Calculated properties

## AgAlI4 in I-4, No. 82
HSE06 results
calculated minimum direct band gap: 4.11 eV

## OsAsP in Pmn2_1, No. 31
r²SCAN results
calculated minimum direct band gap: 1.20 eV

## (HF)3(NF3) in P1, No. 1
r2SCAN+D4 results
calculated minimum direct band gap: 7.60 eV

## LiNi2FeO4 in I4/mmm, No. 139
r2SCANh results
calculated minimum direct band gap: 2.97 eV
crystal density: 5.74 g/cm^3

## Sn2(BF4)IF2 in P1, No. 1
HSE06 results
calculated minimum direct band gap: 3.98 eV

## Ba8Bi2P3I in C2, No. 5
r2SCANh results
calculated minimum direct band gap: 1.79 eV
crystal density: 5.30 g/cm^3

## Cs2SnI4 in I4/mmm, No. 139
HSE06 results
calculated minimum direct band gap: 1.17 eV

## YTeCl in Pmmn, No. 59
HSE06 results
calculated minimum direct band gap: 2.20 eV

## K3Au3Sb2 in R-3m, No. 166
HSE06 results
calculated minimum direct band gap: 1.42 eV

## TbTa2SbO8 in C2, No. 5
r²SCAN results
remark: 4f levels left out
calculated minimum direct band gap: 3.11 eV

## KAlTe2 in I4/mcm, No. 140
HSE06 results
calculated minimum direct band gap: 2.57 eV

## CaMgTi2N4 in R-3m
HSE06 results
calculated minimum direct band gap: 2.50 eV

## WSeS in P-3m1, No. 164
HSE06 results
calculated minimum direct band gap: 2.17 eV
lab value: WSeS (alloy, P63/mmc): optical gap = 1.77 eV (1 layer, micro-photoluminescence peak)

## half-Heusler NaMgP
HSE06 results
calculated minimum direct band gap: 2.38 eV

## Ba10V6O25 in P-6
HSE06 results
calculated minimum direct band gap: 3.68 eV

## MgTaO(PO4)F2 in Cmce, No. 64
HSE06 results
calculated minimum direct band gap: 5.39 eV
calculated SOC-corrected band gap: 5.30 eV